Simulation summary

| Compound | Space group | Functional | Mean atomic volume [Å³ per atom] | experimental value |
|---|---|---|---|---|
| tetragonal ScNbRu2 intermetallic | P4/mmm | r2SCAN | 16.1 | - |
| triclinic C9H9ClN2O2 | P-1 | r2SCAN+rVV10 | 9.5 | volume 10.20 Å³/atom (298 K, diffraction) |
| tetragonal Y2ScAg3 intermetallic | P4/mmm | r2SCAN | 22.5 | - |
| tetragonal Ti4Ni5Zn intermetallic | P4/mmm | r2SCAN | 13.0 | - |
| TlGaUBr6 | P-31c | r2SCAN+U | 38.9 | - |
| monoclinic BaCuSbTe3 | P2_1/m | r2SCAN+rVV10 | 32.3 | - |
| monoclinic lithium vanadium arsenide (Li7VAs4) | C2/c | r2SCAN | 17.8 | - |
| monoclinic barium scandium fluoride (Ba2ScF8) | C2/m | r2SCAN | 15.1 | - |